DFT results

Crystal  Symmetry  System  observed  Method  Remark  Result
VRh  P4/mmm  -  -  r²SCAN+SOC  -  average DOS within approximately ±0.2 eV of the Fermi level 1.042 states/eV per atom; Fermi velocity averaged over the Fermi surface 4.514 10⁵ m/s
HfCo2NiSi5  P3m1  -0.8% uniaxial strain along [0001]  -  DFT (r2SCAN)  -  average DOS within approximately ±0.2 eV of the Fermi level 0.356 states/eV per atom; E_strained − E_unstrained 0.536 meV atom⁻¹; uniaxial stress σ (positive in tension) -1.339 GPa
tetragonal As1 Ca1 H1 Mn1  P4/nmm  -  -  DFT (PBEsol)  -  average DOS within approximately ±0.2 eV of the Fermi level 0.380 states/eV per atom; spin polarisation of the electronic states near the Fermi level -30.58 %; polycrystalline shear modulus in the Voigt-Reuss-Hill approximation 50.36 GPa; polycrystalline Young's modulus (Hill) 122.9 GPa; elastic stiffness coefficient c11 147.7 GPa; elastic stiffness coefficient c12 62.95 GPa
NiAs-type NbS  P63/mmc  -  -  WC  -  average DOS within approximately ±0.2 eV of the Fermi level 0.691 states/eV per atom; Fermi velocity averaged over the Fermi surface 5.258 10⁵ m/s
tetragonal Al3 Co3 Nb1 Ta1  P4mm  -  -  SCAN  doubtful: the average over energy may be far from the value at the Fermi level itself, and can even change the other way  average DOS within approximately ±0.2 eV of the Fermi level 0.837 states/eV per atom
cubic Co1 Cs1 O2  Fd-3m  -  Co1 Cs1 O2 (Cmce): ordered moment = 2.628 μB (for Co, 300 K, neutron powder diffraction)  HLE17  -  average DOS within approximately ±0.2 eV of the Fermi level 0.287 states/eV per atom; spin polarisation of the electronic states near the Fermi level -99.94 %; largest local spin magnetic moment μ_spin 2.827 μB
tetragonal Ba1 Cd6 Zn1  P4/mmm  +2% biaxial strain in the (110) plane  -  hybrid DFT (HSE06)  -  average DOS within approximately ±0.2 eV of the Fermi level 0.446 states/eV per atom; E_strained − E_unstrained 4.880 meV atom⁻¹; mean in-plane stress (negative in compression) 1.415 GPa
V2WCr2  R-3m  -  -  r²SCAN+rVV10  -  average DOS within approximately ±0.2 eV of the Fermi level 0.552 states/eV per atom
MoTe2  -  sheet, +3.2% biaxial strain in its plane  -  rSCAN  doubtful: the average over energy may be far from the value at the Fermi level itself, and can even change the other way  average DOS within approximately ±0.2 eV of the Fermi level 0.199 states/eV per atom
tetragonal Ba2 Mn1 O6 S1  P4/mmm  -  -  DFT (r2SCAN)  not the ground state  average DOS within approximately ±0.2 eV of the Fermi level 0.110 states/eV per atom; spin polarisation of the electronic states near the Fermi level 31.12 %; largest local spin magnetic moment μ_spin 3.499 μB
Eu2MgZnAl6  C222  +3% biaxial strain in the (100) plane  -  hybrid DFT (HSE06)  doubtful  average DOS within approximately ±0.2 eV of the Fermi level 0.208 states/eV per atom
L12 TiPd3  -  -1.2% uniaxial strain along [111]  -  HSE12s  -  average DOS within approximately ±0.2 eV of the Fermi level 0.240 states/eV per atom; Fermi velocity averaged over the Fermi surface 5.561 10⁵ m/s
tetragonal Ge3 Ru4 V1  I4/mmm  -  -  GAM  -  average DOS within approximately ±0.2 eV of the Fermi level 0.526 states/eV per atom; largest local spin magnetic moment μ_spin 1.003 μB
tetragonal Fe1 Ir2 Pd1 Ti2 Tl2  P-4m2  -  -  DFT-LDA  -  average DOS within approximately ±0.2 eV of the Fermi level 0.454 states/eV per atom
NbV4Co  F-43m  -  -  r²SCAN+rVV10  -  average DOS within approximately ±0.2 eV of the Fermi level 0.786 states/eV per atom; spin polarisation of the electronic states near the Fermi level 15.83 %; largest local spin magnetic moment μ_spin 1.948 μB
tetragonal Ge1 Pt2 Sn1 Sr1  P4/nmm  -  -  r²SCAN+SOC  -  average DOS within approximately ±0.2 eV of the Fermi level 0.435 states/eV per atom
tetragonal Al2 Se1 Te1 Zr2  P4mm  +2% biaxial strain in the (110) plane  -  DFT (PBEsol)  -  average DOS within approximately ±0.2 eV of the Fermi level 0.692 states/eV per atom; E_strained − E_unstrained 4.956 meV atom⁻¹; mean in-plane stress (negative in compression) 1.873 GPa
monoclinic Mo5 Ni2  C2/m  at 9 GPa  -  hybrid DFT (HSE06)  -  average DOS within approximately ±0.2 eV of the Fermi level 0.520 states/eV per atom
Co5Ga4Al  P4/mmm  +1.5% uniaxial strain along [110], other dimensions held  -  MS-B86bl  doubtful: the average over energy may be far from the value at the Fermi level itself, and can even change the other way  average DOS within approximately ±0.2 eV of the Fermi level 0.582 states/eV per atom
tetragonal Al4 La1 Rh1 Si2  P4/mmm  -  -  r²SCAN+SOC  -  average DOS within approximately ±0.2 eV of the Fermi level 0.284 states/eV per atom
rhombohedral Co1 Pd5  R32  at 6 GPa  -  rSCAN  -  average DOS within approximately ±0.2 eV of the Fermi level 1.066 states/eV per atom; spin polarisation of the electronic states near the Fermi level -72.62 %; largest local spin magnetic moment μ_spin 2.374 μB
tetragonal In3 Mn2  P4/m  on the lattice of Ti2In3  -  DFT (PBEsol)  -  average DOS within approximately ±0.2 eV of the Fermi level 0.696 states/eV per atom; spin polarisation of the electronic states near the Fermi level -24.54 %; largest local spin magnetic moment μ_spin 3.521 μB
B2 ScAg  Pm-3m  -  -  DFT (PBEsol)  -  average DOS within approximately ±0.2 eV of the Fermi level 0.859 states/eV per atom; Fermi velocity averaged over the Fermi surface 4.347 10⁵ m/s; polycrystalline shear modulus in the Voigt-Reuss-Hill approximation 30.71 GPa; polycrystalline Young's modulus (Hill) 82.93 GPa; elastic stiffness coefficient c11 112.9 GPa; elastic stiffness coefficient c12 81.83 GPa
rutile VO2  P42/mnm  -  -  DFT (PBEsol)  -  average DOS within approximately ±0.2 eV of the Fermi level 0.507 states/eV per atom; spin polarisation of the electronic states near the Fermi level 82.63 %; largest local spin magnetic moment μ_spin 1.016 μB